Computed values

When LaGaGe in No. 187 is calculated with MACE-MPA-0 (machine-learned potential), the Voigt–Reuss–Hill shear modulus is 42.96 GPa, the Young's modulus E in the Hill approximation is 106.3 GPa, the C11 is 115.4 GPa, the C12 is 44.39 GPa, the C13 is 42.25 GPa and the C33 is 118.7 GPa.

When Ir (Fm-3m) is measured, the shear modulus is 209 GPa (fcc), the Young's modulus is 524 GPa (bulk value), the C11 is 580 GPa (single crystal, 300 K), the C12 is 249 GPa (fcc) and the C44 is 256 GPa (single crystal, 300 K). We ran PET-OMat-S (machine-learned potential) on fcc Ir in Fm-3m and found that its Voigt–Reuss–Hill shear modulus is 214.3 GPa, its Young's modulus E in the Hill approximation is 529.8 GPa, its C11 is 558.2 GPa, its C12 is 222.5 GPa and its C44 is 252.3 GPa.

We ran MACE-MPA-0 (machine-learned potential) on La2Ag3Au3Al4 in Amm2 and found that its Voigt–Reuss–Hill shear modulus is 41.34 GPa, its Young's modulus E in the Hill approximation is 107.2 GPa, its ν_VRH is 0.297, its isotropic aggregate V_P is 4.014 km s⁻¹, its transverse wave speed c_T in a polycrystalline solid is 2.157 km s⁻¹ and its Debye temperature from elastic constants is 263.1 K.

We ran PET-OMAD-S (machine-learned potential) on CuAu-I ordered In0.5Ga0.5As and found that its Voigt–Reuss–Hill shear modulus is 28.83 GPa, its Young's modulus E in the Hill approximation is 74.15 GPa, its C11 is 103.5 GPa, its C12 is 23.84 GPa, its C13 is 44.81 GPa and its C33 is 85.24 GPa.

We ran DFT (PBEsol) on PbCu2S2 in I4/mmm and found that its Voigt–Reuss–Hill shear modulus is 26.74 GPa, its Young's modulus E in the Hill approximation is 72.51 GPa, its C11 is 136.5 GPa, its C12 is 52.02 GPa, its C13 is 63.35 GPa and its C33 is 123.0 GPa.

When InPd6Au in No. 123 is calculated with SevenNet-0 (machine-learned potential), the Voigt–Reuss–Hill shear modulus is 31.04 GPa, the Young's modulus E in the Hill approximation is 86.89 GPa, the C11 is 167.0 GPa, the C12 is 130.5 GPa, the C13 is 135.4 GPa and the C33 is 164.8 GPa.

We ran DFT (PBE) on KLiTa2O6 in No. 65 and found that its Voigt–Reuss–Hill shear modulus is 105.2 GPa, its Young's modulus E in the Hill approximation is 254.0 GPa, its ν_VRH is 0.207, its isotropic aggregate V_P is 6.576 km s⁻¹ and its transverse wave speed c_T in a polycrystalline solid is 3.999 km s⁻¹.

When ScZr3Al12 in No. 99 is calculated with MACE-MPA-0 (machine-learned potential), the Voigt–Reuss–Hill shear modulus is 75.26 GPa, the Young's modulus E in the Hill approximation is 182.6 GPa, the C11 is 189.9 GPa, the C12 is 76.60 GPa, the C13 is 58.72 GPa and the C33 is 187.7 GPa.